DFT results

At the PBEsol level, CaMg5Ge2O2 [#44] shows a cell volume per atom of 15.9 Å3/atom.

At the r²SCAN level, LaPtSbO6 [#149] ((0001) in-plane biaxial strain of +1.6%) shows a cell volume per atom of 14.1 Å3/atom.

At the HSE06 level, rock-salt InN [#225] (-0.5% [111] uniaxial strain) (remark: without LO-TO splitting) shows a highest optical phonon frequency at Γ of 283 cm-1. Experiment gives InN (F-43m) a highest zone-centre phonon of 457 cm⁻¹ (film, Raman scattering).

According to optB86b-vdW, NbVW [#107] has a density of states N(E) averaged over approximately E_F ± 0.2 eV of 1.063 states/eV per atom and an average Fermi velocity of 4.423 10⁵ m/s.

According to r2SCAN+rVV10, TeS2 [#5] has a calculated E_g of 1.36 eV.

According to HSE06, KSc2NbO6 [#12] has a calculated direct band gap of 4.950 eV.

According to HISS, AgFe2IO6 [#146] (remark: doubtful) has a harmonic mean of the directional hole effective masses of 3.331 mₑ.

At the r2SCAN+rVV10 level, LaHfAs2 [R-3m] shows a density of states N(E) averaged over approximately E_F ± 0.2 eV of 0.380 states/eV per atom, an average Fermi velocity of 6.369 10⁵ m/s, an intraband plasma frequency ω_p (isotropic average) of 4.502 eV, an ω_p (basal plane) of 4.554 eV, a c-axis unscreened plasma energy of 4.396 eV and a product of resistivity and electron mean free path, averaged over directions of 17.20 10⁻¹⁶ Ω m².